Simulation summary

Sc₅TaRh₆ in No. 65
functional: DFT (r2SCAN)
atomic volume: 17 Å^3/atom

Ca₃Ag₃Au₂ in No. 189
functional: DFT (r2SCAN)
atomic volume: 23 Å^3/atom

C₁₃H₁₁N₃O₂ in No. 9
functional: r2SCAN+rVV10
atomic volume: 9 Å^3/atom

Pd2Pt4Au in C2/m
functional: DFT (r2SCAN)
atomic volume: 15 Å^3/atom

Ti₃N₂ in No. 167
functional: DFT (r2SCAN)
atomic volume: 11 Å^3/atom

FrK₂Yb(PO₄)₂ in No. 164
functional: DFT (r2SCAN)
atomic volume: 16 Å^3/atom

ordered Hf₀.₅Ti₀.₅NiCuAl in No. 115
functional: DFT (r2SCAN)
atomic volume: 14 Å^3/atom

C₄H₄Ag₂O₄S in No. 14
functional: r2SCAN+rVV10
atomic volume: 11 Å^3/atom
lab value: volume = 11.30 Å³/atom (296 K, diffraction)

La8RuRh2Pd in P2/m
functional: DFT (r2SCAN)
atomic volume: 33 Å^3/atom

YScZnGa in F-43m
functional: DFT (r2SCAN)
atomic volume: 21 Å^3/atom

Ag3Au8In2 in Cmmm
functional: DFT (r2SCAN)
atomic volume: 20 Å^3/atom

TiMnIrSn in No. 216
functional: DFT (r2SCAN)
atomic volume: 16 Å^3/atom